1T-SiTe<sub>2</sub> (space group #164), on the lattice of AsTe2 by LDA (remark: doubtful) -> average electron speed at the Fermi level 8.535 10⁵ m/s
Re-Rh compound ReRh<sub>2</sub> (space group #63) by HSE06 -> DOS near E<sub>F</sub> (about ±0.2 eV) 0.450 states/eV per atom
Zn<sub>5</sub>MgS<sub>4</sub>Se<sub>2</sub> (space group #156) by r2SCAN -> lattice constant a 3.898 Å, c lattice constant 19.24 Å, theoretical density 4.180 g/cc, average nearest-neighbor distance 2.369 Å
Ga<sub>3</sub>In<sub>2</sub>BP<sub>6</sub> (space group #25), on the lattice of In2Ga3BAs6 by PET-MAD-S 1.6 (machine-learned potential) -> lowest optical phonon frequency at Γ (imaginary shown as negative) 52.65 cm^-1
AgAlO<sub>2</sub> (silver aluminum oxide) (space group #122) by PBEsol -> average volume per atom 12.5 Å³/atom; vs lab value: AgAlO2 (P63/mmc): volume 11.09 Å³/atom (diffraction)
Y<sub>4</sub>C<sub>2</sub>SbAs (space group #187) by r2SCAN -> average volume per atom 21.3 Å³/atom
In2Ga2AsSb3 (space group Pmm2), +1% biaxial strain in the (100) plane by r2SCAN -> lowest optical phonon frequency at Γ (imaginary shown as negative) 41.86 cm^-1
HfNbC2 (space group R-3m), +3% biaxial strain in the (11-20) plane by PET-OMat-S (machine-learned potential) -> average volume per atom 12.4 Å³/atom
CSi<sub>3</sub> (space group #31) by LDA -> average volume per atom 14.0 Å³/atom
ZnCu<sub>2</sub>SiS<sub>3</sub>Se (space group #8) by PBEsol -> average volume per atom 18.3 Å³/atom
Rb<sub>2</sub>H<sub>2</sub>Se (space group #15) by PBEsol -> lowest optical phonon frequency at Γ (imaginary shown as negative) -117.4 cm^-1, orientationally averaged electronic relative permittivity ε<sub>r</sub>,∞ 3.587, zero-frequency electronic refractive index (directional average) 1.894
delafossite CuAlO2 (space group R-3m) by r2SCAN -> mean phonon thermal conductivity κ<sub>ph</sub> at a temperature of 300 K 64.18 W m-1 K-1, basal-plane (⊥ c) lattice thermal conductivity at T = 300 K 58.57 W m-1 K-1, lattice thermal conductivity parallel to c (300 K) 75.39 W m-1 K-1, Tr(κ<sub>L</sub>)/3 at 300 K with zero isotopic mass variance 65.11 W m-1 K-1; vs lab value: thermal conductivity 3.5 W/(m K) (delafossite, 298 K, bulk material), thermal conductivity 3.5 W/(m K) (delafossite, 298 K)
ZnRb<sub>2</sub>GeTe<sub>4</sub> (space group #121) by PET-OMAD-S (machine-learned potential) -> elastic constant C<sub>44</sub> 9.28 GPa, Poisson's ratio (Voigt–Reuss–Hill average) 0.259, longitudinal wave speed c<sub>L</sub> in a polycrystal 2.583 km/s, transverse acoustic velocity v<sub>T</sub> in polycrystalline form 1.473 km/s, Θ<sub>D</sub> (elastic) 152.2 K
Rb<sub>2</sub>TlInBr<sub>4</sub> (rubidium thallium indium bromide) (space group #10) by evGW@r2SCAN -> calculated minimum vertical band gap 5.078 eV
CuGaI<sub>4</sub> (copper gallium iodide) (space group #82) by N12 (remark: doubtful: it relaxed to a cell whose proportions differ from the given one's by over 8%) -> E<sub>f</sub> -0.44 eV per atom
Sc<sub>3</sub>InAl<sub>2</sub>N<sub>6</sub> (scandium indium aluminum nitride) (space group #164) by HSE06 -> calculated E<sub>g</sub> 2.30 eV